{"compound": "Pd₄Se₇S", "space_group": "#156", "method": "rVV10", "incompressibility [GPa]": 62}
{"compound": "GaAl₂N₂As", "space_group": "#4", "method": "SCAN", "calculated band-gap energy [eV]": 2.6}
{"compound": "CaFeOS", "space_group": "#4", "system": "ε_biax = -1.2% in the (100) plane", "method": "r2SCAN", "total magnetic moment per atom [Bohr magnetons per atom]": 0.0}
{"compound": "Sr4H5F3", "space_group": "P-43m", "method": "LDA", "calculated band-gap energy [eV]": 2.9}
{"compound": "MgCd2ZnSO3", "space_group": "Pm", "method": "HSE06", "a-axis length [Å]": 5.643, "b lattice parameter [Å]": 3.592, "length of lattice vector c [Å]": 6.242, "ρ_calc [g/cm^3]": 5.178, "average nearest-neighbor distance [Å]": 2.078, "cell angle beta (conventional cell) [deg]": 91.20}
{"compound": "Zn2BN2Cl", "space_group": "C2/c", "method": "optB88-vdW", "formation energy [eV per atom]": -0.9}
{"compound": "hexagonal LiO", "system": "ε_biax = +1% in the (112̄0) plane", "method": "HSE06", "calculated direct band gap [eV]": 4.378, "experiment": "unstrained LiO (P63/mmc): optical gap = 3.0 eV (powder, 295 K, UV/Vis diffuse reflectance)"}
{"compound": "LiAlSn₂O₆", "space_group": "#146", "method": "r2SCAN-L", "calculated band-gap energy [eV]": 2.8}
{"compound": "SiH₄", "space_group": "#15", "system": "under an applied pressure of 8 GPa", "method": "HSE06+BSE", "binding energy of the first direct exciton [eV]": 0.519, "energy of the first bright exciton [eV]": 5.628, "RI at 589 nm (incl. excitons)": 2.147}
{"compound": "Cd₃HgZn₂Te₆", "space_group": "#156", "method": "SCAN+rVV10", "calculated band-gap energy [eV]": 0.4}
{"compound": "CdZn3O4", "space_group": "R-3m", "method": "PET-OMat-S (machine-learned potential)", "incompressibility [GPa]": 151}
{"compound": "ScNbO₄", "space_group": "#14", "method": "HSE06", "calculated direct band gap [eV]": 3.492, "experiment": "ScNbO4 (monoclinic wolframite-type, P2/c): band gap = 4.8 eV (powder, UV-vis diffuse reflectance)"}
{"compound": "La₂W₄SiGe₃C₂", "space_group": "#107", "method": "r2SCAN", "remark": "without LO-TO splitting", "highest phonon wavenumber at q = 0 (without LO–TO splitting) [cm-1]": 729}
{"compound": "TiB2", "space_group": "I41/amd", "method": "LAK", "V/N [Å³/atom]": 9, "experiment": "TiB2 (P6/mmm): volume = 8.59 Å³/atom (diffraction)"}
{"compound": "NbOsBi", "space_group": "#216", "method": "PET-OMat-S (machine-learned potential)", "lowest zone-centre optic mode frequency (negative when imaginary) [cm-1]": 152.1, "average κ_L at 300 K [W/mK]": 12.23, "directionally averaged lattice thermal conductivity at 300 K without isotope scattering [W/mK]": 12.27}
{"compound": "TiTaWPt", "space_group": "F-43m", "method": "HSE06", "formation energy [eV per atom]": -0.4}
{"compound": "BAl₂N₃", "space_group": "#9", "system": "ε_biax = +1% in the (100) plane", "method": "r2SCAN+D4", "average electronic part of the relative permittivity": 4.505, "isotropically averaged refractive index n(λ → ∞)": 2.123}
{"compound": "In4TeSe2S", "space_group": "Cm", "method": "r2SCAN+D3(BJ)", "In–neighbour distance averaged over the 4 closest atoms [Å]": 2.696}
{"compound": "BaAg₂SnS₂Te₂", "space_group": "#5", "method": "PET-MAD-S 1.6 (machine-learned potential)", "formation energy [eV per atom]": -0.8}
{"compound": "L12 MnNi3", "space_group": "Pm-3m", "system": "+2% uniaxial strain along [110], other dimensions held", "method": "MEAM (force field)", "remark": "without LO-TO splitting", "highest phonon wavenumber at q = 0 (without LO–TO splitting) [cm-1]": 307}
{"compound": "Pd3Au", "space_group": "I4/mmm", "system": "at 4 GPa", "method": "HISS", "remark": "doubtful: it relaxed to a cell whose proportions differ from the given one's by over 8%", "V/N [Å³/atom]": 15}
{"compound": "NbVAu2", "space_group": "P4/mmm", "method": "PBEsol", "density of electronic states g(E) within roughly 0.4 eV on either side of the Fermi level [states/eV per atom]": 1.015, "highest Gamma-point phonon wavenumber of the calculated cell [cm-1]": 216.2, "mixing energy relative to NbAu and VAu in the P4/mmm structure [meV atom⁻¹]": 10.96}
{"compound": "Cu3BS4", "space_group": "I-42m", "method": "MACE-MPA-0 (machine-learned potential)", "remark": "without LO-TO splitting", "highest phonon wavenumber at q = 0 (without LO–TO splitting) [cm-1]": 510}
{"compound": "AgH₄MoNSe₄", "space_group": "#82", "method": "r2SCAN+D3(BJ)", "V/N [Å³/atom]": 18}
{"compound": "SnTiPtSe₆", "space_group": "#146", "method": "r2SCAN+D3(BJ)", "formation energy [eV per atom]": -0.7}
{"compound": "Pb₂CaSbBr₂Cl", "space_group": "#123", "method": "r2SCAN+SOC", "V/N [Å³/atom]": 34}
{"compound": "NbIr₃", "space_group": "#194", "method": "r2SCAN", "formation energy [eV per atom]": -0.7}
{"compound": "Co₂PtNi", "space_group": "#139", "system": "ε_biax = -3% in the (100) plane", "method": "HISS", "remark": "doubtful: the run may have ended in a false, metastable or unconverged electronic or spin state", "V/N [Å³/atom]": 13}
{"compound": "Ca₃STe₂", "space_group": "#139", "method": "r2SCAN", "V/N [Å³/atom]": 30}
{"compound": "Ir₂B₃", "space_group": "#194", "method": "PET-OMAD-S (machine-learned potential)", "remark": "without LO-TO splitting", "highest phonon wavenumber at q = 0 (without LO–TO splitting) [cm-1]": 660}
{"compound": "SrMg2AsBi", "space_group": "P3m1", "method": "PBEsol", "calculated band-gap energy [eV]": 0.5}
{"compound": "Mg2Bi2O7", "space_group": "C2/m", "system": "on the lattice of Mg2V2O7", "method": "r2SCAN", "average nearest-neighbor distance [Å]": 1.944, "average Bi-site bond length (4 nearest neighbors) [Å]": 1.946}